{"formula": "rhombohedral TiAlO₃ (titanium aluminum oxide)", "sg": "R3̄, no. 148", "case": "+1.5% biaxial strain parallel to (0001)", "xc": "MACE-MPA-0 (machine-learned potential)", "volume [Å³ per atom]": 9.8}
{"formula": "Ge2H4O2SSe", "sg": "Pc", "xc": "PET-OMAD-S+D3(BJ) (machine-learned potential)", "volume [Å³ per atom]": 13.3}
{"formula": "Rh7Cd", "sg": "Fm-3m", "xc": "r²SCAN+SOC", "volume [Å³ per atom]": 14.3}
{"formula": "rhombohedral Ca₃NiVO₆ (calcium nickel vanadium oxide)", "sg": "R3̄c, no. 167", "xc": "GGA-PBEsol", "remark": "doubtful", "volume [Å³ per atom]": 11.4}
{"formula": "orthorhombic BaSrPdAg₃Ga₄", "sg": "I2₁2₁2₁, no. 24", "case": "+1.5% uniaxial strain parallel to [001]", "xc": "r²SCAN", "volume [Å³ per atom]": 22.2}
{"formula": "trigonal Hf₂TiW₃C₂ (hafnium titanium tungsten carbide)", "sg": "P3m1, no. 156", "case": "+1.5% biaxial strain parallel to (0001)", "xc": "r²SCAN", "volume [Å³ per atom]": 15.2}
{"formula": "CeSF", "sg": "P63/mmc", "xc": "r²SCAN", "volume [Å³ per atom]": 18.8, "lab value": "CeSF (P4/nmm): volume 18.45 Å³/atom (diffraction)"}
{"formula": "trigonal MgRhF₆ (magnesium rhodium fluoride)", "sg": "P3̄, no. 147", "xc": "r²SCAN", "volume [Å³ per atom]": 12.0}
{"formula": "CH3PbNO", "sg": "Pnma", "xc": "r²SCAN+D3(BJ)", "volume [Å³ per atom]": 14.0}
{"formula": "monoclinic Mg₂SiGeP₂As₂", "sg": "C2, no. 5", "case": "ordered C2 structure with 67% unlike-atom pairs", "xc": "HSE06", "volume [Å³ per atom]": 22.6}
{"formula": "tetragonal BaSrCa₂Bi₂O", "sg": "I4mm, no. 107", "xc": "HSE06", "volume [Å³ per atom]": 30.3}
{"formula": "rhombohedral In₃GaNAs₃", "sg": "R3m, no. 160", "xc": "GGA-PBEsol", "volume [Å³ per atom]": 23.9}
{"formula": "monoclinic intermetallic Pd₂AlSn", "sg": "P2₁/c, no. 14", "case": "-2.4% uniaxial strain parallel to [001]", "xc": "HSE06", "volume [Å³ per atom]": 17.2}
{"formula": "tetragonal AgIn₂PSe₂", "sg": "I4̄m2, no. 119", "xc": "vdW-DF-cx", "volume [Å³ per atom]": 27.6}
{"formula": "trigonal MgZn₃SeTe₃", "sg": "P3m1, no. 156", "xc": "PET-MAD-S 1.6 (machine-learned potential)", "volume [Å³ per atom]": 28.3}
{"formula": "triclinic Sr₂Se₃ (strontium selenide)", "sg": "P1̄, no. 2", "xc": "PET-OMAD-S (machine-learned potential)", "volume [Å³ per atom]": 29.1}